First-principles data

## Ti2Cu2C (R-3m)
MACE-MPA-0 (machine-learned potential) results
C44: 51.51 GPa
Poisson's ratio (Voigt–Reuss–Hill average): 0.343
polycrystalline longitudinal elastic wave velocity v_l: 5.723 km s⁻¹
shear sound speed (polycrystalline): 2.796 km s⁻¹
Debye temperature derived from elastic moduli: 395.6 K

## BeHg₂ZnTe₄ (#160)
PET-OMat-S (machine-learned potential) results
C44: 16.74 GPa
Poisson's ratio (Voigt–Reuss–Hill average): 0.305
polycrystalline longitudinal elastic wave velocity v_l: 3.102 km s⁻¹
shear sound speed (polycrystalline): 1.644 km s⁻¹
Debye temperature derived from elastic moduli: 173.5 K

## Sc₂ZrGaC (#123)
MACE-MPA-0 (machine-learned potential) results
C44: 83.88 GPa
Poisson's ratio (Voigt–Reuss–Hill average): 0.190
polycrystalline longitudinal elastic wave velocity v_l: 6.768 km s⁻¹
shear sound speed (polycrystalline): 4.186 km s⁻¹
Debye temperature derived from elastic moduli: 525.3 K

## K₂RbScI₆ (#146)
SevenNet-l3i5 (machine-learned potential) results
C44: 3.61 GPa
Poisson's ratio (Voigt–Reuss–Hill average): 0.365
polycrystalline longitudinal elastic wave velocity v_l: 1.751 km s⁻¹
shear sound speed (polycrystalline): 0.807 km s⁻¹
Debye temperature derived from elastic moduli: 73.41 K

## HfTi₂InC (#123)
PET-OMat-S (machine-learned potential) results
C44: 63.69 GPa
Poisson's ratio (Voigt–Reuss–Hill average): 0.261
polycrystalline longitudinal elastic wave velocity v_l: 5.543 km s⁻¹
shear sound speed (polycrystalline): 3.154 km s⁻¹
Debye temperature derived from elastic moduli: 411.1 K

## Ta₄CoSi (#97)
MACE-MPA-0 (machine-learned potential) results
C44: 87.85 GPa
Poisson's ratio (Voigt–Reuss–Hill average): 0.330
polycrystalline longitudinal elastic wave velocity v_l: 5.084 km s⁻¹
shear sound speed (polycrystalline): 2.562 km s⁻¹
Debye temperature derived from elastic moduli: 340.8 K
experimental value: Ta4CoSi (P4/mcc): Debye temperature 346 K (polycrystal, calorimetric, heat capacity at 0.6-10 K)

## KO₃At (#161)
PET-MAD-S 1.6 (machine-learned potential) results
C44: 16.55 GPa
Poisson's ratio (Voigt–Reuss–Hill average): 0.323
polycrystalline longitudinal elastic wave velocity v_l: 3.259 km s⁻¹
shear sound speed (polycrystalline): 1.667 km s⁻¹
Debye temperature derived from elastic moduli: 215.9 K

## MgTiCu4In2 (P4/mmm)
PET-OMat-S (machine-learned potential) results
C44: 65.53 GPa
Poisson's ratio (Voigt–Reuss–Hill average): 0.336
polycrystalline longitudinal elastic wave velocity v_l: 4.361 km s⁻¹
shear sound speed (polycrystalline): 2.167 km s⁻¹
Debye temperature derived from elastic moduli: 289.6 K

## TaNb₂Si₂C₅ (#156)
SevenNet-0 (machine-learned potential) results
C44: 41.14 GPa
Poisson's ratio (Voigt–Reuss–Hill average): 0.372
polycrystalline longitudinal elastic wave velocity v_l: 6.888 km s⁻¹
shear sound speed (polycrystalline): 3.113 km s⁻¹
Debye temperature derived from elastic moduli: 447.7 K

## BaSrPF (P4/nmm)
PET-MAD-S 1.6 (machine-learned potential) results
C44: 3.48 GPa
Poisson's ratio (Voigt–Reuss–Hill average): 0.393

## MgHg₃S₄ (#156)
LDA results
C44: 13.89 GPa
Poisson's ratio (Voigt–Reuss–Hill average): 0.385
polycrystalline longitudinal elastic wave velocity v_l: 3.635 km s⁻¹
shear sound speed (polycrystalline): 1.572 km s⁻¹
Debye temperature derived from elastic moduli: 183.6 K

## YTeCl (#129)
PET-OMat-S+D3(BJ) (machine-learned potential) results
C44: 32.98 GPa
Poisson's ratio (Voigt–Reuss–Hill average): 0.289
polycrystalline longitudinal elastic wave velocity v_l: 4.461 km s⁻¹
shear sound speed (polycrystalline): 2.431 km s⁻¹
Debye temperature derived from elastic moduli: 277.6 K

## Nb₂SiP (#99)
PET-OMat-S (machine-learned potential) results
C44: 17.76 GPa
Poisson's ratio (Voigt–Reuss–Hill average): 0.336
polycrystalline longitudinal elastic wave velocity v_l: 5.977 km s⁻¹
shear sound speed (polycrystalline): 2.972 km s⁻¹
Debye temperature derived from elastic moduli: 395.0 K

## MgCdZn₂Te₄ (#111)
SevenNet-0 (machine-learned potential) results
C44: 16.38 GPa
Poisson's ratio (Voigt–Reuss–Hill average): 0.355
polycrystalline longitudinal elastic wave velocity v_l: 3.285 km s⁻¹
shear sound speed (polycrystalline): 1.558 km s⁻¹
Debye temperature derived from elastic moduli: 163.8 K

## Ta2W2Mo (I4mm)
EAM (force field) results
C44: 117.5 GPa
Poisson's ratio (Voigt–Reuss–Hill average): 0.309
polycrystalline longitudinal elastic wave velocity v_l: 4.832 km s⁻¹
shear sound speed (polycrystalline): 2.542 km s⁻¹
Debye temperature derived from elastic moduli: 331.9 K

## CaSr4 (R-3m)
PET-OMAD-S (machine-learned potential) results
C44: 7.67 GPa
Poisson's ratio (Voigt–Reuss–Hill average): 0.228
polycrystalline longitudinal elastic wave velocity v_l: 3.051 km s⁻¹
shear sound speed (polycrystalline): 1.811 km s⁻¹
Debye temperature derived from elastic moduli: 163.5 K

## VCo₃Ga₄ (#123)
MACE-MPA-0 (machine-learned potential) results
C44: 102.1 GPa
Poisson's ratio (Voigt–Reuss–Hill average): 0.305
polycrystalline longitudinal elastic wave velocity v_l: 5.503 km s⁻¹
shear sound speed (polycrystalline): 2.913 km s⁻¹
Debye temperature derived from elastic moduli: 417.1 K

## SrRuP (#129)
SevenNet-0 (machine-learned potential) results
C44: 6.37 GPa
Poisson's ratio (Voigt–Reuss–Hill average): 0.314
polycrystalline longitudinal elastic wave velocity v_l: 3.604 km s⁻¹
shear sound speed (polycrystalline): 1.876 km s⁻¹
Debye temperature derived from elastic moduli: 212.9 K

## half-Heusler HfCoBi
r²SCAN results
C44: 60.68 GPa
Poisson's ratio (Voigt–Reuss–Hill average): 0.274
polycrystalline longitudinal elastic wave velocity v_l: 4.283 km s⁻¹
shear sound speed (polycrystalline): 2.390 km s⁻¹
Debye temperature derived from elastic moduli: 295.3 K

## CdYSn₂ (#123)
PET-MAD-S 1.6 (machine-learned potential) results
C44: 26.25 GPa
Poisson's ratio (Voigt–Reuss–Hill average): 0.341
polycrystalline longitudinal elastic wave velocity v_l: 3.375 km s⁻¹
shear sound speed (polycrystalline): 1.659 km s⁻¹
Debye temperature derived from elastic moduli: 190.5 K

## AuInO₂ (#166)
SevenNet-0 (machine-learned potential) results
C44: 6.65 GPa
Poisson's ratio (Voigt–Reuss–Hill average): 0.412
polycrystalline longitudinal elastic wave velocity v_l: 3.798 km s⁻¹
shear sound speed (polycrystalline): 1.465 km s⁻¹
Debye temperature derived from elastic moduli: 198.8 K

## MgRh₂Si (#225)
r²SCAN results
C44: 85.87 GPa
Poisson's ratio (Voigt–Reuss–Hill average): 0.320
polycrystalline longitudinal elastic wave velocity v_l: 6.202 km s⁻¹
shear sound speed (polycrystalline): 3.188 km s⁻¹
Debye temperature derived from elastic moduli: 450.1 K

## Rb₂K₂BeP₂ (#166)
PBE0 results
C44: 3.05 GPa
highest Γ-point phonon frequency of the simulation cell: 869.9 cm-1
Poisson's ratio (Voigt–Reuss–Hill average): 0.331
polycrystalline longitudinal elastic wave velocity v_l: 3.474 km s⁻¹
shear sound speed (polycrystalline): 1.746 km s⁻¹
Debye temperature derived from elastic moduli: 179.3 K

## chalcopyrite CuGaSe2 (I-42d)
PBEsol results
C44: 42.09 GPa
Poisson's ratio (Voigt–Reuss–Hill average): 0.310
polycrystalline longitudinal elastic wave velocity v_l: 4.459 km s⁻¹
shear sound speed (polycrystalline): 2.339 km s⁻¹
Debye temperature derived from elastic moduli: 280.0 K
experimental value: Debye temperature 280 K (chalcopyrite)

## ZnSnBi₂ (#160)
PET-MAD-S 1.6 (machine-learned potential) results
C44: 13.31 GPa
Poisson's ratio (Voigt–Reuss–Hill average): 0.299
polycrystalline longitudinal elastic wave velocity v_l: 2.846 km s⁻¹
shear sound speed (polycrystalline): 1.523 km s⁻¹
Debye temperature derived from elastic moduli: 155.3 K

## Li₃TaS₄ (#215)
PBEsol results
C44: 3.52 GPa
Poisson's ratio (Voigt–Reuss–Hill average): 0.258
polycrystalline longitudinal elastic wave velocity v_l: 2.847 km s⁻¹
shear sound speed (polycrystalline): 1.626 km s⁻¹
Debye temperature derived from elastic moduli: 178.7 K

## PbZrP₂O₈ (#164)
SevenNet-0 (machine-learned potential) results
C44: 32.76 GPa
Poisson's ratio (Voigt–Reuss–Hill average): 0.399
polycrystalline longitudinal elastic wave velocity v_l: 4.496 km s⁻¹
shear sound speed (polycrystalline): 1.842 km s⁻¹
Debye temperature derived from elastic moduli: 252.9 K

## CaTlN (#129)
PET-OMAD-S (machine-learned potential) results
C44: 45.63 GPa
Poisson's ratio (Voigt–Reuss–Hill average): 0.235
polycrystalline longitudinal elastic wave velocity v_l: 4.061 km s⁻¹
shear sound speed (polycrystalline): 2.391 km s⁻¹
Debye temperature derived from elastic moduli: 296.3 K

## LaSc₃ (#187)
SevenNet-l3i5 (machine-learned potential) results
C44: 12.22 GPa
Poisson's ratio (Voigt–Reuss–Hill average): 0.336
polycrystalline longitudinal elastic wave velocity v_l: 3.712 km s⁻¹
shear sound speed (polycrystalline): 1.845 km s⁻¹
Debye temperature derived from elastic moduli: 204.9 K

## Mn₆ZnGaSn₄ (#191)
r²SCAN results
remark: doubtful
C44: 36.19 GPa
Poisson's ratio (Voigt–Reuss–Hill average): 0.205
polycrystalline longitudinal elastic wave velocity v_l: 4.189 km s⁻¹
shear sound speed (polycrystalline): 2.552 km s⁻¹
Debye temperature derived from elastic moduli: 312.5 K

## SrCoSi (#129)
PET-OMat-S (machine-learned potential) results
C44: 5.36 GPa
Poisson's ratio (Voigt–Reuss–Hill average): 0.165
polycrystalline longitudinal elastic wave velocity v_l: 3.204 km s⁻¹
shear sound speed (polycrystalline): 2.030 km s⁻¹
Debye temperature derived from elastic moduli: 233.5 K

## Hg₄S₃Te (#160)
vdW-DF2 results
C44: 7.76 GPa
Poisson's ratio (Voigt–Reuss–Hill average): 0.377
polycrystalline longitudinal elastic wave velocity v_l: 2.683 km s⁻¹
shear sound speed (polycrystalline): 1.192 km s⁻¹
Debye temperature derived from elastic moduli: 125.6 K